Computed values

| Crystal | Symmetry | System | measured | Method | Result |
|---|---|---|---|---|---|
| Ti2TaC3 | Pnma | strontium dissolved at low concentration | - | r2SCAN meta-GGA | solution energy of Sr 4.97 eV; strontium solution energy E_sol at saturation 5.25 eV; Sr impurity relaxation volume Ω_rel 13.0 Å3 |
| BaBi2O6 | P-31m | - | band gap 2.6 eV (powder, 295 K, diffuse reflectance), optical gap 1.93 eV (diffuse reflectance) | HSE06 hybrid DFT | computed direct band gap 2.85 eV; computed fundamental gap including spin–orbit effects 2.84 eV |
| Zr3GeO8 | I-42m | - | - | HSE06 hybrid DFT | computed direct band gap 5.97 eV; computed fundamental gap including spin–orbit effects 5.77 eV; crystal density 6.03 g/cm³; energy above the convex hull of competing phases 6 meV/atom |
| MgAl2Te4 | I-4 | (110) slab | - | r2SCAN+rVV10 | surface energy 0.57 J m⁻² |
| MgZnSeS | P3m1 | - | - | the study of doping limits (r2SCAN, against HSE06's band edges) | n-type doping limit below the conduction band minimum -0.04 eV; p-type doping limit above the VBM -0.20 eV |
| PtCr2O8 | C2/m | scheme: MBD-FI, parts: layers | - | HSE06 without dispersion (on r2SCAN+rVV10's structures) | E_exf (HSE06, no dispersion) -8.4 meV/Å^2 |
| LaTa7O19 | P-6c2 | (10-10) surface | - | r2SCAN meta-GGA | surface energy 1.19 J m⁻² |
| AgCuZnSnSe4 | I-4 | - | - | r2SCAN meta-GGA | heat of formation -0.45 eV per atom |